Simulation summary

Formula  Symmetry  Case  Functional  Remark  Result  expt.
monoclinic barium lanthanum oxide (Ba₃LaO₄)  C2/m  -  r2SCAN+rVV10  -  volume per atom 19.7 Å³ per atom  -
trigonal germanium ditelluride  P-3m1  -  vdW-DF3-opt2  -  enthalpy of formation 0.01 eV/atom  -
CuAl2-type iron hemiboride(103) surface  -  -  r²SCAN  -  surface energy σ 2.86 J/m²  -
monoclinic Pb₃GeO₅  P2₁  -  G0W0 with spin-orbit coupling  -  calculated band gap 3.72 eV  -
tetragonal intermetallic Ti₃Re₂Ni(001) surface  P4/mmm  -  r²SCAN  -  Ead of H using r²SCAN -0.761 eV  -
tetragonal strontium titanium niobium oxide (SrTi₂Nb₂O₆)  P4/mmm  -  r2SCAN+U  -  bulk modulus 195 GPa  -
orthorhombic intermetallic K₃PdHg₂(101) surface  Pnma  -  r²SCAN  -  surface energy σ 0.17 J/m²  -
monoclinic FeAlO(PO₄)  P2₁/c  neutral missing O atom (VO)  r2SCAN+U  -  vacancy-induced Δμ_tot 0.00 Bohr magnetons  -
pyrite-type MgSe₂(100) surface  -  -  the study of adsorption in HSE06 (starting from r2SCAN's structures)  -  HSE06 adsorption energy of CO -0.32 eV  -
orthorhombic calcium gallium telluride (CaGa₂Te₄)  Cccm  -  r2SCAN+rVV10  -  density ρ 5.26 g/cc; formation energy ΔEcp relative to the most competing phases 22 meV per atom; cohesive energy per atom 3.42 eV/atom  -
orthorhombic intermetallic Sr₃Ag₄Sn₄  Immm  neutral missing Sr atom (VSr)  r²SCAN  -  vacancy-induced Δμ_tot 0.00 Bohr magnetons  -
triclinic thulium tantalum molybdenum carbide (Tm₇Ta₈MoC₁₆)  P-1  -  r²SCAN  -  density ρ 12.19 g/cc; formation energy ΔEcp relative to the most competing phases 21 meV per atom; density of states at the Fermi level 0.22 per eV per atom  -
trigonal intermetallic NaLi₂LaBi₂  P-3m1  Fe at an interstitial site (Feᵢ)  the study of a defect (r2SCAN+rVV10, against HSE06's band edges)  -  energy of formation of the defect with the Fermi energy at the gap centre, in the growth limit that favours it 2.25 eV; interstitial formation energy at mid-gap (elemental reference) 2.25 eV  -
orthorhombic strontium dysprosium copper selenide (SrDyCuSe₃)  Pnma  -  HSE  4f levels left out  calculated band gap 1.89 eV  smallest direct gap 2.14 eV (powder, optical absorption)
cubic gallium aluminum nitride (GaAl₃₁N₃₂)  P-43m  -  r²SCAN  -  enthalpy of formation -1.58 eV/atom  -
triclinic silver(I) disulfate  P-1  -  r²SCAN  -  volume per atom 12.9 Å³ per atom  -